First-principles data

As measured, SnCoMn2 (F-43m) has a = 6.059 Å (polycrystal, powder XRD). At the PBEsol level, SnCoMn2 in No. 216 (remark: doubtful) shows a lattice constant a of 5.918 angstrom, a density of 9.216 g/cc, a mean NN distance of 2.562 angstrom and an avg. distance from Sn to its 8 NNs of 2.562 angstrom. Measurements on InCuS2 (I-42d) find a formation enthalpy of -222 kJ/mol (give or take 0.034, from 902 to 1,110 K, by Knudsen-cell mass spectrometry). At the MS2 level, CuAu-ordered InCuS2 in No. 115 shows a heat of formation of -0.5 eV/atom. According to BLYP, Ni3Ir3Zr2 in No. 47 has a N(E) within ~0.4 eV of EF of 0.822 states/eV per atom. At the r2SCAN level, CuAuCs2Te2 in No. 12 shows a heat of formation of -0.8 eV/atom. At the r2SCAN-L level, V4Ta2TiZrGe4 in No. 25 (2 + 2 superlattice) shows a computed band-gap energy of 0.0 eV. According to PET-OMat-S (machine-learned potential), NiCo4Ir in No. 5 has a B0 of 160 GPa. At the PBEsol level, Hg2Cd2Mg2S4TeSe in No. 8 (1 + 1 superlattice) shows a volume per atom of 26 Å³/atom. At the PET-OMAD-S (machine-learned potential) level, Cu2GeS3 in Imm2 shows a volume per atom of 18 Å³/atom. According to SevenNet-0 (machine-learned potential), ordered Sn3Te0.5Se0.5 in No. 47 (1 + 1 superlattice) has a Hill shear modulus of 18.43 GPa, a Hill-averaged Young's modulus of 47.77 GPa, a Poisson's ratio (Hill) of 0.296, an isotropic aggregate VP of 3.148 km s⁻¹, a speed of sound (shear waves, polycrystal) of 1.696 km s⁻¹ and a Debye temperature from elastic wave velocities of 181.9 K. According to PET-OMat-S+D3(BJ) (machine-learned potential), GaAlBeTe4 in No. 82 (1 + 1 superlattice) has a volume per atom of 28 Å³/atom. At the HSE06+BSE level, a 2D sheet of ZnSnS2 shows an EB of the lowest-lying direct exciton of 0.517 eV. According to PBEsol, Cs3RbSn4Sb4 in Cm has a volume per atom of 40 Å³/atom.